DFT results

Compound, Space group, System, Functional, Remark, Energy of formation [eV/atom], experimental value
Ge4SSe3, P4/mmm, -, PBE, -, -0.24, -
CdGa2Sb2, "Cmmm, #65", -, PBE+D3(BJ), -, 0.13, -
ordered BaZr0.5Hf0.5O3, "P4/mmm, #123", -, WC, -, -3.58, -
mercury monoxide, "Imm2, #44", -, PBE+D4, -, -0.22, "HgO (Pnma): formation enthalpy -21.62 kcal/mol, or -0.4688 eV/atom (yellow form)"
RbB2C6, "Amm2, #38", -, PET-OMat-S (machine-learned potential), -, -0.08, -
aluminium antimonate, "P3_221, #154", -, SevenNet-l3i5 (machine-learned potential), -, -1.89, -
WMo2ReSe8, "Pmm2, #25", -, r2SCAN+rVV10, doubtful: it includes the strain energy of another functional's geometry, -0.56, -
ScBi2BO6, "R3, #146", -, PBE, -, -2.02, -
SbB7N8, "P-6m2, #187", -, LDA, doubtful: it includes the strain energy of another functional's geometry, -0.02, -
Zr2NbO6, "Immm, #71", -, PBEsol, -, -3.15, -
Sn3P2, "Pn-3m, #224", -, PBEsol, -, 0.25, -
tungsten monophosphide, "P-6m2, #187", -, PET-MAD-S 1.6 (machine-learned potential), -, -0.40, -
AgCuO, "Cmme, #67", -, PBEsol+D3(BJ), doubtful: it includes the strain energy of another functional's geometry, -0.09, -
HfZrSi2, Cmmm, -, PBEsol, doubtful: it includes the strain energy of another functional's geometry, -0.58, -
Ge3C, "Cm, #8", -, PET-OMat-S (machine-learned potential), -, 0.45, -
Mo3SnS8, "Pmm2, #25", -, PBE+D3(BJ), -, -0.66, -
sodium metagermanate, "Cmc2_1, #36", -, LDA, doubtful: it includes the strain energy of another functional's geometry, -2.00, -
cubic barium metatitanate, -, -, PBEsol, -, -3.22, BaTiO3 (P4mm): formation enthalpy -1659.8 kJ/mol (298 K)
Pb2SnHfS6, "Amm2, #38", -, r2SCAN, doubtful: it includes the strain energy of another functional's geometry, -0.79, -
GeBi2SeTe3, Imm2, -, PBE, -, -0.12, -
MgSnSSe, "R3m, #160", -, PET-MAD-S 1.6 (machine-learned potential), -, -0.95, -
orthorhombic SbNi3, -, -, PBEsol, -, -0.20, "formation enthalpy -75.3 kJ/mol, or -0.195 eV/atom (δ)"
VTa2NbO8, "Imm2, #44", -, PBEsol, -, -2.66, -
NbZrCrN3, "I4mm, #107", -, PBE, not the ground state, -1.01, -
IrPd2NiGe4, Pm, -, MACE-MPA-0 (machine-learned potential), -, -0.37, -
hexagonal dinickel silicide, -, -, LDA, -, -0.59, Ni2Si (Pnma): formation enthalpy -141 kJ/mol (thermochemical value of Oelsen and Samson-Himmelstjerna)
ordered W0.5Mo0.5O3, "Cmm2, #35", relaxed from Cmm2 form 1, SCAN, doubtful: it includes the strain energy of another functional's geometry, -2.18, -
PtFe, "Pm-3m, #221", -, PBEsol, not the ground state, -0.01, PtFe (P4/mmm): formation enthalpy -45.9 kJ/mol (give or take 0.02)
ordered CoNiGe0.5Si1.5, "Pm, #6", -, rSCAN, doubtful: it includes the strain energy of another functional's geometry, -0.39, -
CdZnAsCl, "R3m, #160", -, PBE+D3(BJ), -, -0.28, -
AgFeF4, "Cmmm, #65", -, PBEsol, -, -1.67, -
MnAl4Sn, C2221, -, PBE, -, 0.10, -